First-principles data

1. MnP-type iridium monosilicide in Pnma: BLYP lattice constant a 5.598 Å, lattice constant b 3.541 Å, lattice constant c 6.223 Å; vs expt.: a = 5.558, b = 3.211, c = 6.273 Å (diffraction, on the paper's own axes)
2. Se$_5$SnSr$_2$ in P2$_1$2$_1$2: GGA-PBEsol lattice constant a 12.041 Å, lattice constant c 8.531 Å; vs expt.: a = 12.028, b = 16.541, c = 8.611 Å (293 K, diffraction, on the paper's own axes)
3. c-trizirconium tetranitride: vdW-DF3-opt2 lattice constant a 6.740 Å; vs expt.: a = 6.74 Å (cubic (c-Zr3N4))
4. double perovskite AlCa$_2$O$_6$Ta: RPBE lattice constant a 5.452 Å, lattice constant b 5.521 Å, lattice constant c 9.462 Å, cell angle β 125.07 degrees
5. pentaniobium trisilicide (Nb$_5$Si$_3$) in I4/mcm: PBE+D3 lattice constant a 6.532 Å, lattice constant c 11.776 Å; vs expt.: a = 6.56 Å (α, Cr5B3 type)
6. Ga$_2$GeNa$_2$S$_6$ in Fdd2: r2SCANh lattice constant a 12.573 Å, lattice constant b 22.635 Å, lattice constant c 7.323 Å; vs expt.: a = 12.405, b = 22.73, c = 7.274 Å (single crystal, 293 K, single-crystal X-ray diffraction, on the paper's own axes)
7. ytterbium dichloride (YbCl$_2$) in Pbca: MS2 lattice constant a 6.627 Å, lattice constant b 12.960 Å, lattice constant c 6.853 Å; vs expt.: a = 6.7, b = 13.18, c = 6.96 Å (diffraction, on the paper's own axes)
8. antimony arsenide (SbAs) in R3m: HSE06+D3 lattice constant a 3.998 Å, lattice constant c 10.441 Å; vs expt.: a = 4.066, c = 10.889 Å (single crystal, 295 K, single-crystal X-ray diffraction)
9. KAg2SbS3 in P-1: RPBE lattice constant a 7.017 Å, lattice constant b 9.825 Å, lattice constant c 11.369 Å, cell angle α 91.74 degrees, cell angle β 92.07 degrees, cell angle γ 89.81 degrees
10. Cs$_2$Ge$_3$MgSe$_8$ in P2$_1$2$_1$2$_1$: B3LYP (remark: it relaxed far from the starting structure) lattice constant a 7.936 Å, lattice constant b 14.551 Å, lattice constant c 18.377 Å; vs expt.: a = 7.663, b = 12.724, c = 17.772 Å (293 K, diffraction, on the paper's own axes)
11. wolframite indium orthotantalate in P2/c: GGA-PBE lattice constant a 4.885 Å, lattice constant b 5.875 Å, lattice constant c 5.218 Å; vs expt.: a = 4.826, b = 5.775, c = 5.155 Å (wolframite, powder XRD, on the paper's own axes)
12. V4O7 in P-1: r²SCAN lattice constant a 5.544 Å, lattice constant b 6.768 Å, lattice constant c 6.973 Å, cell angle β 70.28 degrees, cell angle γ 75.16 degrees; vs expt.: a = 5.504 Å (four-circle X-ray diffraction, on the paper's own axes)
13. copper aluminum telluride (CuAlTe$_2$) in I$\bar{4}$2d: HSE lattice constant a 6.074 Å, lattice constant c 12.000 Å; vs expt.: a = 5.976, c = 11.8 Å (chalcopyrite, 298 K)
14. tantalum nickel sulfide (Ta$_2$NiS$_5$) in Cmcm: RPBE (remark: it relaxed far from the starting structure) lattice constant a 3.463 Å, lattice constant b 15.795 Å, lattice constant c 15.328 Å; vs expt.: a = 3.415, b = 12.146, c = 15.097 Å (orthorhombic, earlier experimental structure determination, on the paper's own axes)
15. Cl$_3$CsIn in I4/m: r2SCAN+D4 lattice constant a 16.982 Å, lattice constant c 11.045 Å
16. Ti5Si3 in P63/mcm: GGA-PBE lattice constant a 7.470 Å, lattice constant c 5.128 Å; vs expt.: a = 7.465, c = 5.162 Å (Mn5Si3 type (D8_8), exact alloy composition not known)